compound	symmetry	system	method	remark	result	experimental value
LiPbOI	C2/m	neutral I self-interstitial (I(i)), 24-atom host supercell	DFT (PBE)	-	calculated widest DOS gap near the Fermi level EF 1.807 eV; calculated gap between the highest occupied and lowest unoccupied levels 0.276 eV	-
SnSi2C3	P3m1	neutral C-on-Si antisite (C(Si)) (site 2 of 2), 54-atom host supercell	r²SCAN0	-	calculated widest DOS gap near the Fermi level EF 2.337 eV; calculated gap between the highest occupied and lowest unoccupied levels 2.337 eV	-
2H beta-gallium selenide	-	Bi substitutional on Se (Bi(Se)), biaxial ε∥ = -0.8% on (0001), 6.25% Bi	optB88-vdW	doubtful: the moment doesn't fit the electron count, so bands are partly filled on this k-mesh	calculated widest DOS gap near the Fermi level EF 0.612 eV; calculated gap between the highest occupied and lowest unoccupied levels 0.000 eV	undoped GaSe (P63/mmc): band gap 2.0 eV
orthorhombic LiTiPO5	-	-	DFT (LDA)	-	calculated widest DOS gap near the Fermi level EF 3.311 eV; calculated gap between the highest occupied and lowest unoccupied levels 3.311 eV	-
KLaTi2O6	Cm	Hf substitutional on Ti (Hf(Ti)) (site 2 of 2), on 1 of 6 sublattice sites	rSCAN	-	calculated widest DOS gap near the Fermi level EF 2.735 eV; calculated gap between the highest occupied and lowest unoccupied levels 2.735 eV	-
BaCaW2O8	C2	Cl substitutional on O (Cl(O)) (site 2 of 2), on 1 of 16 sublattice sites	HSE06@PBE	-	calculated widest DOS gap near the Fermi level EF 3.282 eV; calculated gap between the highest occupied and lowest unoccupied levels 2.181 eV; total spin magnetic moment of the cell 1 Bohr magnetons; maximum atom-resolved spin moment 0.640 Bohr magnetons	-
zinc gallate	I4_1/amd	-	HSE03	-	calculated widest DOS gap near the Fermi level EF 4.073 eV; calculated gap between the highest occupied and lowest unoccupied levels 4.073 eV	-
ScInAl2O6	P-3m1	-	DFT (PBEsol)	-	calculated widest DOS gap near the Fermi level EF 2.899 eV; calculated gap between the highest occupied and lowest unoccupied levels 2.899 eV	-
sodium telluride	Fm-3m	neutral Na-site vacancy (V(Na)), 24-atom host supercell	DFT (r2SCAN)	-	calculated widest DOS gap near the Fermi level EF 2.620 eV; calculated gap between the highest occupied and lowest unoccupied levels 0.000 eV	-
Zn2TeSe	P-4m2	-	DFT (r2SCAN)	-	calculated widest DOS gap near the Fermi level EF 1.470 eV; calculated gap between the highest occupied and lowest unoccupied levels 1.470 eV	ZnSe0.5Te0.5 (alloy, F-43m): band gap 2.12 eV
LiI	Fm-3m	Br substituting for I, 1 in 16	HSE06@PBE	-	calculated widest DOS gap near the Fermi level EF 5.105 eV; calculated gap between the highest occupied and lowest unoccupied levels 5.105 eV	undoped LiI (NaCl structure, Fm-3m): band gap 6.1 eV
MnNiTi2O6	R3	neutral H interstitial (H(i)), 40-atom host supercell	DFT (PBE)	-	calculated widest DOS gap near the Fermi level EF 0.465 eV; calculated gap between the highest occupied and lowest unoccupied levels 0.000 eV	-